We ran r2SCAN on AgCuHf₄ (space group P4/mmm) and found that its imaginary dielectric function ε_2 (interband only) at 3 eV is 20 and its imaginary dielectric function ε_2 (interband only) at 5 eV is 7.6. Measurements on NdK2P2S7 (P21/c) find a volume of 25.19 Å³/atom (diffraction). We ran r2SCAN+rVV10 on NdK₂P₂S₇ (space group P2₁/c) and found that its volume is 25.1 A^3/atom. We ran r2SCAN+rVV10 on La4AuTe3 (space group Cmmm) (remark: metallic, and in good metals electrons carry most of the heat) and found that its Pugh's ratio B/G is 2.30, its longitudinal sound velocity v_L is 3.60 km s⁻¹, its transverse speed of sound is 1.89 km s⁻¹, its Debye-averaged speed of sound is 2.11 km s⁻¹, its θ_D is 196 K and its κ_L,min is 0.40 W/(m K). When YZnSi (space group I41md) is calculated with r2SCAN, the bare intraband plasma frequency ħω_p is 4.19 eV, the minimum unscreened plasma energy over polarizations is 4.14 eV, the lowest-energy plasmon is 14.74 eV, the α_s (opaque sample) is 53 %, the visible light transmission (VLT) through a 10 nm film is 34 % and the hyperbolic bandwidth is 0.00 eV.